Simulation summary

| compound | symmetry | case | theory | remark | result | measured |
|---|---|---|---|---|---|---|
| SnRhF6 | R-3 | - | SevenNet-l3i5 (machine-learned potential) | without LO-TO splitting | highest Γ-point phonon frequency 474 1/cm | - |
| CeSi | Pnma | -0.8% uniaxial strain along [010] | DFT-PBEsol | - | volume per atom 22.2 Å^3/atom | unstrained CeSi (Pnma): volume 24.42 Å³/atom (diffraction) |
| C$_{14}$H$_{8}$Se$_{2}$ | Pbca, no. 61 | at 2 GPa | r2SCAN+rVV10 | - | m$_{h}$* (harmonic average over directions) 1.106 m₀ | - |
| LuCd$_{2}$SbO$_{6}$ | C2/m, no. 12 | - | PBE0 | - | strong optical absorption onset E$_{onset}$ at 10 μm⁻¹ 4.959 eV; reflectivity at 589 nm 10.34 %; real refractive index (589 nm) 1.948; optical extinction coefficient at a wavelength of 589 nm 0.000; real refractive index (193 nm) 2.223; optical extinction coefficient at a wavelength of 193 nm 0.338 | - |
| CuNiCo$_{5}$ | I4mm, no. 107 | - | EAM (force field) | without LO-TO splitting | highest Γ-point phonon frequency 308 1/cm | - |
| spinel Ti$_{2}$MgO$_{4}$ | - | -3.6% biaxial strain in the (111) plane | GFN1-xTB (tight binding) | - | average DOS within approximately ±0.4 eV of the Fermi level 1.028 states/eV per atom; strain energy per atom 17.63 meV per atom; avg. in-plane stress (+ = tension) -9.368 GPa | - |
| GaAu$_{2}$PtSc$_{4}$ | R$\bar{3}$m, no. 166 | on the lattice of Sc4PtCu2Ga | vdW-DF-cx | - | average DOS within approximately ±0.2 eV of the Fermi level 0.665 states/eV per atom | - |
| CrAgRb$_{2}$I$_{6}$ | P$\bar{3}$m1, no. 164 | no spin | DFT-r2SCAN | - | volume per atom 39.3 Å^3/atom | - |
| Nb$_{3}$LiO$_{8}$ | P2$_{1}$/c, no. 14 | - | DFT-PBEsol | - | volume per atom 11.4 Å^3/atom | volume 11.39 Å³/atom (diffraction) |
| RuIn3 | P42/mnm | -1.5% biaxial strain in the (110) plane | DFT-PBEsol | - | strain energy per atom 6.080 meV per atom; avg. in-plane stress (+ = tension) -2.831 GPa | - |
| C6H10N22O4 | P-1 | at 1.5 GPa | PET-OMAD-S+D3(BJ) (machine-learned potential) | - | min. optical phonon freq. at Γ (imag. as negative) 47.37 1/cm | - |
| Ni$_{3}$Pt$_{2}$Rh$_{3}$Fe$_{8}$ | Amm2, no. 38 | - | SevenNet-0 (machine-learned potential) | doubtful: it relaxed to a cell whose proportions differ from the given one's by over 8% | volume per atom 12.9 Å^3/atom | - |
| Cu$_{7}$CdO$_{8}$ | P3m1, no. 156 | - | DFT (LDA) | - | average DOS within approximately ±0.4 eV of the Fermi level 1.020 states/eV per atom | - |
| copper silver aluminum telluride (CuAgAl2Te4) | Aem2 | - | MS2 | doubtful: it includes the strain energy of another functional's geometry | formation energy -0.31 eV/atom | - |
| CBr$_{3}$F | Pnma, no. 62 | at 6 GPa | HSE06+D3(BJ) | doubtful | m$_{e}$* 2.93 m₀ | - |
| C14H14Cl2HgN2O | P-1 | - | HSE06+D3 | doubtful | m$_{h}$* (harmonic average over directions) 3.184 m₀ | - |